Simulation summary

indium (In) (space group Cmcm) by r2SCAN meta-GGA -> volume 26.6 Å³ per atom [experimental value: In (I4/mmm): volume = 26.02 Å³/atom (diffraction)]